## monoclinic PtIr<sub>3</sub>Ge<sub>2</sub>Si<sub>2</sub> (space group Pm)
PW91 results
energy of formation: -0.5 eV per atom

## BC8 Ge, (110) face, d<sub>slab</sub> = 4.9 Å, hydrogen termination
GGA-PBEsol results
ionization potential: 4.8 eV

## Y2ScInAl8N12 (space group Cm)
r²SCAN results
volume: 12 Å³ per atom

## zincblende BeSe, As dopant on a Se site (As<sub>Se</sub>), substitution level 1/27
TPSS results
remark: doubtful: it includes the strain energy of another functional's geometry
substitution energy: 2.6 eV

## TiSnGe4O12 (space group C2, no. 5)
DFT-LDA results
remark: doubtful: it includes the strain energy of another functional's geometry
energy of formation: -2.1 eV per atom

## rhombohedral ordered Ga<sub>1.5</sub>Al<sub>0.5</sub>O<sub>3</sub> (space group R3), neutral interstitial O (O<sub>i</sub>), 40 atoms per supercell
GGA-PBEsol results
largest shift of a host atom: 0.719 Å

## rhombohedral In<sub>3</sub>Al<sub>2</sub>P<sub>2</sub>As<sub>3</sub> (space group R3m)
GGA-PBEsol results
elastic constant C13: 36.69 GPa
elastic constant C33: 125.7 GPa
elastic constant C44: 28.71 GPa
Poisson's ratio (Hill average): 0.286
Vickers hardness (empirical estimate): 5.000 GPa
longitudinal speed of sound in a polycrystal: 4.913 km/s

## wurtzite AlAs (space group P63mc)
GGA-PBE results
calculated widest gap near the Fermi level: 1.667 eV
calculated gap between filled and empty levels: 1.667 eV
measured: AlAs (F-43m): band gap = 2.16 eV

## YIn2N3 (space group Cmcm)
GGA-PBE results
density: 6.274 g/cm³
mean distance to the nearest neighbour: 2.209 Å
lattice constant a: 11.61 Å
lattice constant b: 6.675 Å
lattice constant c: 4.928 Å
mean distance from In to its 5 nearest neighbours: 2.309 Å

## rhombohedral Cd<sub>2</sub>InGa<sub>3</sub>O<sub>8</sub> (space group R-3m)
GGA-PBE results
energy of formation: -1.6 eV per atom

## GaAl2As3 (space group Imm2), (100) surface, 6.1 Å film
DFT-LDA results
calculated smallest direct gap: 0.664 eV

## rhombohedral ordered Cd<sub>0.2</sub>Zn<sub>0.8</sub>Se (space group R3m), (11-20) face, 4.0 Å thick layer
GGA-PBEsol results
calculated band gap: 2.3 eV
measured: Cd0.2Zn0.8Se (alloy, zincblende, F-43m): band gap = 2.37 eV (film, 300 K, spectroscopic ellipsometry)

## cubic ordered Al<sub>0.75</sub>Ga<sub>0.25</sub>As (space group P-43m)
GFN1-xTB (tight binding) results
volume: 22 Å³ per atom

## rhombohedral HfNCl (space group R-3m), neutral vacant Cl site (Va<sub>Cl</sub>), 24 atoms per supercell
DFT-LDA results
remark: doubtful
net spin moment of the cell: 0.124 μB
largest spin moment on one atom: 0.028 μB

## tetragonal Cs<sub>2</sub>PtClF<sub>5</sub> (space group I4mm)
r²SCAN results
remark: doubtful: the cell and its end members may not have kept one structure
energy of mixing from Cs2PtF6 and Cs2PtCl6 in the Fm-3m structure: 18.54 meV/atom

## rhombohedral GeBi<sub>2</sub>Te<sub>4</sub> (space group R3m)
GGA-PBE results
hole mass (harmonic mean over directions): 0.300 m_e

## orthorhombic ordered Mg<sub>0.8</sub>Cd<sub>0.2</sub>O (space group Immm), (010) face, 8.6 Å thick layer
DFT-LDA results
surface energy: 0.9 J/m²

## Ag6AsNO8 (space group P23)
PBE+D3 results
remark: doubtful: it includes the strain energy of another functional's geometry
energy of mixing from Ag3AsO4 and Ag3NO4 in the P-43n structure: 12.78 meV/atom

## orthorhombic ordered PdSi<sub>0.5</sub>Ge<sub>0.5</sub> (space group Pmc2<sub>1</sub>), (010) face, 12.3 Å thick layer
GGA-PBE results
work function: 4.3 eV

## CuZnAsBr (space group R3m)
PBE+D3(BJ) results
lattice constant a: 3.856 Å
lattice constant c: 20.98 Å
density: 5.233 g/cm³
mean distance to the nearest neighbour: 2.418 Å
mean spacing of the layers: 6.993 Å

## tetragonal SiC (space group I-4m2), neutral vacant C site (Va<sub>C</sub>), +1% biaxial (001) strain, 32-atom supercell, Si-rich conditions
SevenNet-0 (machine-learned potential) results
defect formation energy: 2.4 eV

## ordered GeS<sub>1.5</sub>Se<sub>0.5</sub>, 2D sheet
GGA-PBEsol results
remark: doubtful
ionization potential: 5.8 eV

## wurtzite LiF
r²SCAN+D3(BJ) results
calculated widest gap near the Fermi level: 8.558 eV
calculated gap between filled and empty levels: 8.558 eV
measured: LiF (rock salt, Fm-3m): band gap = 13.7 eV (mostly low-temperature values)

## rhombohedral ZnSnPAs (space group R3m)
GGA-PBE results
energy of formation: -0.1 eV per atom